crystal  symmetry  system  method  remark  result  experiment
IrAg₂BaF₈  P2/m  -  SevenNet-0 (machine-learned potential)  without LO-TO splitting  top zone-centre optical mode 528 cm⁻¹  -
HfZrPdS6  P1  -  HSEsol  -  theoretical minimum direct band gap 1.648 eV  -
Nb3Ir  Pm-3n  +2.4% biaxial strain in the (111) plane, other dimensions held  HSE06  -  theoretical bandgap energy 0.00 eV  unstrained Nb3Ir (Pm-3n): band gap 0 eV (a metal, no gap)
V4Co5Bi5  I-4  on the lattice of V4Co5Sb5  r2SCAN  -  CBM effective mass 1.28 mₑ  -
PtCo₂  C2/m  spins up-up-down-down  r2SCAN+SOC  -  maximum spin magnetic moment on a single atom 1.886 Bohr magnetons; largest absolute orbital contribution to an atom's magnetic moment 0.062 Bohr magnetons; E − E(parallel-spin start) 238.8 meV per Co atom  -
NiCo₂Fe  I4̄m2  +1.6% biaxial strain in the (001) plane  LDA  -  electronic DOS in a window of about ±0.2 eV centered on the Fermi energy 0.941 states/eV per atom; Fermi-surface average of v_F 2.871 10⁵ m/s; spin polarization P close to the Fermi level -31.22 %; maximum spin magnetic moment on a single atom 2.486 Bohr magnetons; MAE per atom (> 0 for easy axis) 0.011 meV per atom; K_MCA (> 0 for an easy axis) 0.177 MJ/m³  -
CdMgCs₄Ge₂  C2/m  -  PBEsol  -  cell volume per atom 39.9 Å³ per atom  -
K₃AsS₄  I4̄3m  -  r2SCAN+D3(BJ)-ATM  -  reciprocal of the direction-averaged inverse hole effective mass 1.472 mₑ  -
Sc5SeP4  R-3m  -  r2SCAN  -  B_0 99 GPa  -
NbZr₈  I4/mmm  -  HSE06  -  formation energy from the elements 0.17 eV atom⁻¹  -
ZnPbSeTe  P3m1  -  r2SCAN  -  reciprocal of the direction-averaged inverse hole effective mass 0.406 mₑ  -
K2TaAlO6  Fm-3m  -4.5% uniaxial strain along [001], other dimensions held  LDA  -  electronic DOS in a window of about ±0.2 eV centered on the Fermi energy 0.585 states/eV per atom  -
Ga₄ScZr  P6/mmm  -  r2SCAN  -  formation energy from the elements -0.58 eV atom⁻¹  -
Rh2O3(II)-type In₂O₃  -  -  PBEsol  -  cell volume per atom 12.4 Å³ per atom  In2O3 (R-3c): volume 12.61 Å³/atom (diffraction)
Ga₂Zn₂Sr  P4/nmm  -  r2SCAN  -  mass density 5.888 g/cm³; ⟨d_NN⟩ 2.716 angstrom; unit-cell parameter a 4.308 angstrom; c lattice constant 10.88 angstrom; d_avg (Zn site to first-shell neighbours) 2.589 angstrom  -
W4Se6TeS  P1  -  rVV10  -  cell volume per atom 22.7 Å³ per atom  -